Calculated properties

compound; space group; case; functional; volume [Å³/atom]; measured
ZrTi3O8; I-42m; -; PET-OMat-S (machine-learned potential); 10.6; -
tetragonal RuTiSr3O7; I4mm; under biaxial strain of -4.5% in the (110) plane; GGA-PBEsol; 12.0; -
monoclinic ordered Ge0.1875Si0.8125; Pm; under biaxial strain of +0.75% in the (001) plane; GGA-PBE; 21.3; -
hexagonal CoMoSi; P-62m; -; GGA-PBE; 12.7; -
hcp cadmium; -; under 6 GPa; PET-OMat-S (machine-learned potential); 20.3; Cd (P63/mmc) at ambient pressure: volume = 21.59 Å³/atom (diffraction)
W3O5Se4; Amm2; at 1.5 GPa; rev-vdW-DF2; 21.4; -
SnCsI2Br perovskite; P4/mmm; -0.75% uniaxial deformation along [100]; PET-MAD-S 1.6 (machine-learned potential); 44.8; -
Cd3MgCu2O6; P31m; -; PET-OMat-S (machine-learned potential); 14.4; -
trigonal ordered In0.5Al0.5N; P3m1; -; PET-OMat-S (machine-learned potential); 13.3; -
cubic CoFeNbSi; F-43m; +1.5% uniaxial deformation along [110]; CHGNet 0.3.0 (machine-learned potential); 12.6; -
hexagonal Ti2Zr; P6/mmm; under biaxial strain of +0.5% in the (0001) plane; r²SCAN; 19.5; -
orthorhombic ordered Hf0.6Zr0.4N; Immm; under biaxial strain of -2% in the (100) plane; r²SCAN; 11.4; -
tetragonal HfAl2BaO6; P4/mmm; under 10 GPa; PET-MAD-S 1.6 (machine-learned potential); 9.9; -
tetragonal ordered Sc0.5Al0.5N; P4/mmm; -; GGA-PBE; 10.2; -
Sn3S2Te; P-3m1; -; GGA-PBE; 27.4; -
antifluorite dicalcium stannide; -; -; GGA-PBEsol; 34.8; -
Ca3PVO7; I4mm; -; PET-OMat-S (machine-learned potential); 11.6; -
LiCuBi2S6; R3; -; MACE-MPA-0 (machine-learned potential); 21.7; -
ZnPbSeTe; P3m1; -; WC; 31.2; -
trigonal ordered Na0.5Li0.5S; P3m1; under biaxial strain of +0.5% in the (0001) plane; PET-OMat-S (machine-learned potential); 19.9; -
MnLu2S4 thiospinel; -; +1% uniaxial deformation along [110]; PET-OMat-S+D3(BJ) (machine-learned potential); 22.4; unstrained MnLu2S4 (Fd-3m): volume = 23.26 Å³/atom (diffraction)
monoclinic ordered Sn0.25Ge0.375Si0.375; Pm; under biaxial strain of +2.4% in the (001) plane; PET-OMAD-S (machine-learned potential); 25.2; -
anatase (titanium dioxide); -; -; rigid-ion Morse (force field); 11.4; volume = 12.01 Å³/atom (diffraction)
NbTi2Mo3N6; P3m1; at 7.5 GPa; GGA-PBE; 9.8; -